Within rev-vdW-DF2, Bi at the Si position (Bi_Si) in cubic perovskite strontium metasilicate (1 in every 8 substituted) is found to have a theoretical max. energy gap near E_F of 3.094 eV and a theoretical E_LUMO − E_HOMO of 0.000 eV.
Within DFT-HSE06, Ag at the Sr position (Ag_Sr) (next to 1 Br, 2 Cl and 3 P) in Br1 Cl1 P2 Sr4 in P2/m (1 in every 16 substituted) is found to have a theoretical max. energy gap near E_F of 1.690 eV, a theoretical E_LUMO − E_HOMO of 0.026 eV, a net μ_spin per cell of 1 μ_B and a highest spin moment of any atom of 0.189 μ_B.
Bi1 Ca1 Mg2 P1 in P3m1 was studied in AM05, where its theoretical max. energy gap near E_F equals 0.657 eV and its theoretical E_LUMO − E_HOMO equals 0.657 eV.
Within DFT-r2SCAN, a neutral Te-on-I antisite (Te_I) in Cs4 H1 I1 Te1 in I4mm (calculated in a cell of 35 atoms) is found to have a theoretical max. energy gap near E_F of 2.685 eV and a theoretical E_LUMO − E_HOMO of 0.000 eV.
Within B1WC, K3H2F in I4/mmm is found to have a theoretical max. energy gap near E_F of 5.070 eV and a theoretical E_LUMO − E_HOMO of 5.070 eV.
A neutral Sn-on-Pb antisite (Sn_Pb) (site 1 of 2) in Cd1 Pb3 S6 Sn2 in P-1 (calculated in a cell of 36 atoms) was studied in PBE0+SOC (remark: doubtful: the k-points may have missed a band edge, or a crossing of bands), where its theoretical max. energy gap near E_F equals 1.134 eV and its theoretical E_LUMO − E_HOMO equals 1.134 eV.
Within DFT-HSE06, the neutral Al self-interstitial (Al_i) in Al7 As2 P5 in R3m (calculated in a cell of 56 atoms) is found to have a theoretical max. energy gap near E_F of 0.536 eV and a theoretical E_LUMO − E_HOMO of 0.000 eV.
Cs3MnH5 in I4/mcm was studied in DFT-r2SCAN, where its theoretical max. energy gap near E_F equals 2.299 eV and its theoretical E_LUMO − E_HOMO equals 2.299 eV.
Bi at the Se position (Bi_Se) in a sheet of gallium monoselenide (1 in every 18 substituted) was studied in DFT (LDA), where its theoretical max. energy gap near E_F equals 1.566 eV and its theoretical E_LUMO − E_HOMO equals 0.000 eV.
Ge substituting for Ta in TaVO5 in Pnma (1 in 4) was studied in DFT-PBEsol, where its theoretical max. energy gap near E_F equals 2.275 eV and its theoretical E_LUMO − E_HOMO equals 0.000 eV.
Within rVV10, vanadium at the Mo position in Mo1 S4 Se2 W2 in P-6m2 (1 in every 4 substituted) is found to have a theoretical max. energy gap near E_F of 0.793 eV and a theoretical E_LUMO − E_HOMO of 0.000 eV.
Y at the Hf position (Y_Hf) in Hf1 Nb3 O6 in R-3 (1 in every 4 substituted) was studied in DFT-HSE06, where its theoretical max. energy gap near E_F equals 1.267 eV, its theoretical E_LUMO − E_HOMO equals 0.700 eV and its highest spin moment of any atom equals 0.166 μ_B.
Br at the S position (Br_S) (next to 2 Ti and 1 Zr) in S4 Ti1 Zr1 in C2/m (1 in every 24 substituted) was studied in DD-PBE0, where its theoretical max. energy gap near E_F equals 0.806 eV and its theoretical E_LUMO − E_HOMO equals 0.000 eV.
Within DFT-r2SCAN, K1 Rb1 S1 in Pnma is found to have a theoretical max. energy gap near E_F of 2.859 eV and a theoretical E_LUMO − E_HOMO of 2.859 eV.
A neutral Si vacancy defect (Vac_Si) (site 4 of 5) in Ge1 Si5 in P-6m2 (calculated in a cell of 48 atoms) was studied in DD-RSH-CAM (remark: doubtful: the cell, or its vacuum, may be too small for this result), where its theoretical max. energy gap near E_F equals 0.744 eV and its theoretical E_LUMO − E_HOMO equals 0.744 eV.
Within DD-PBE0, S at the O position (S_O) (site 2 of 4) in Ca1 O4 Sb1 in P-1 (1 in every 16 substituted) is found to have a theoretical max. energy gap near E_F of 5.350 eV and a theoretical E_LUMO − E_HOMO of 5.350 eV.
Within DD-r²SCANH, Sb at the P position (Sb_P) in As3 Ga2 In2 P1 in Pm (1 in every 4 substituted) is found to have a theoretical max. energy gap near E_F of 0.866 eV and a theoretical E_LUMO − E_HOMO of 0.866 eV.
Within DFT-HSE06, a neutral Cu vacancy defect (Vac_Cu) in Cl3 Cu1 Fr1 in C2/c (calculated in a cell of 30 atoms) is found to have a theoretical max. energy gap near E_F of 2.881 eV, a theoretical E_LUMO − E_HOMO of 1.205 eV, a net μ_spin per cell of 3 μ_B and a highest spin moment of any atom of 0.661 μ_B.
When SnS2 (P-3m1) is measured, the band gap is 2.34 eV (indirect absorption edge at 5-300 K). Within DFT-HSE06, 2H-stannic sulfide is found to have a theoretical max. energy gap near E_F of 2.318 eV and a theoretical E_LUMO − E_HOMO of 2.318 eV.
A neutral Sn-on-Pt antisite (Sn_Pt) in Pt1 S3 Se1 Sn1 in Cm (calculated in a cell of 36 atoms) was studied in HSE06+D3(BJ), where its theoretical max. energy gap near E_F equals 1.399 eV and its theoretical E_LUMO − E_HOMO equals 1.399 eV.
A neutral Se-on-S antisite in Hf5SSe9 in P3m1 (60-atom cell) was studied in rVV10, where its theoretical max. energy gap near E_F equals 0.428 eV and its theoretical E_LUMO − E_HOMO equals 0.428 eV.
Within evGW@r²SCAN, WMo3SSe7 in Pm is found to have a theoretical max. energy gap near E_F of 1.398 eV and a theoretical E_LUMO − E_HOMO of 1.398 eV.
Within DFT-HSE06, a neutral Mg vacancy defect (Vac_Mg) (next to 1 Se and 3 Te) in Cd2 Mg2 Se1 Te3 in C2 (calculated in a cell of 32 atoms) (remark: doubtful: a hybrid seldom loses a moment, so this one has probably kept a false state from its start) is found to have a theoretical max. energy gap near E_F of 1.812 eV, a theoretical E_LUMO − E_HOMO of 0.000 eV, a net μ_spin per cell of 0.000 μ_B and a highest spin moment of any atom of 0.065 μ_B.
Within mBEEF, Rb at the Ba position (Rb_Ba) in Ba2 Fe1 La1 O6 in Fm-3m (1 in every 8 substituted) (remark: not the ground state) is found to have a theoretical max. energy gap near E_F of 0.892 eV and a theoretical E_LUMO − E_HOMO of 0.000 eV.